Computed values

According to EAM (force field), WNi2Al (Fm-3m) has a compression modulus of 151 GPa. At the PBEsol level, PdPtGeSi (Pm) (-1% biaxial strain in the (001) plane) shows an atomic volume of 15.3 A^3/atom. At the PET-OMAD-S (machine-learned potential) level, trigonal ZrHf₂CN₂ (P3m1, no. 156) shows a second-order elastic constant C44 of 182.6 GPa, a Poisson's ratio ν_H in the Hill approximation of 0.234, a polycrystalline longitudinal sound velocity of 6.243 km/s, an aggregate shear-wave velocity V_S of 3.677 km/s and a Debye temperature from elastic constants of 532.4 K. At the r²SCAN level, hexagonal Pb₂RbPBr₂ (P-6m2, no. 187) ((0001) in-plane biaxial strain of -1%) shows a theoretical E_gap of 0.48 eV. At the PBEsol level, orthorhombic tin silicide SnSi₇ (Amm2, no. 38) (under biaxial strain of +2% in the (001) plane, other dimensions fixed) (remark: doubtful: differences from other cells or methods may come from unequal k-meshes, smearings or other settings) shows a lowest optical-branch frequency at the BZ center (negative for an imaginary mode) of 60.26 1/cm. At the SevenNet-0 (machine-learned potential) level, cubic Ti-Mn-Os compound Ti₂MnOs (Fm-3m, no. 225) (external pressure of 1.5 GPa) (remark: without LO-TO splitting) shows a highest Γ-point phonon frequency of 242 1/cm. At the PBEsol level, tetragonal In₂PF (P4/nmm, no. 129) shows an atomic volume of 20.7 A^3/atom. According to optB88-vdW, rhombohedral ReTiS₂Se₂ (R3m, no. 160) (in the unit cell of WReS₂Se₂) has a DOS within ~0.2 eV of E_F of 0.835 states/eV per atom. At the GLLB-SC level, tetragonal cadmium indium gallium selenide CdInGaSe₄ (I-4, no. 82) ((110) in-plane biaxial strain of -3%) shows a direction-averaged hole mass m_h (harmonic mean) of 0.324 m₀. At the PBE+D3(BJ) level, W2Mo2S3Se5 (P3m1) (at 8 GPa) shows a theoretical E_g (direct) of 1.458 eV. According to SevenNet-l3i5 (machine-learned potential), MnFe2Pd2Ni7 (Pmm2) (-0.8% uniaxial strain along [010]) has an atomic volume of 12.0 A^3/atom. In experiments on Os (P63/mmc) at ambient pressure, the volume is 13.99 Å³/atom (diffraction). At the r²SCAN level, hexagonal Os (P6₃/mmc, no. 194) (external pressure of 6 GPa) shows an atomic volume of 13.9 A^3/atom.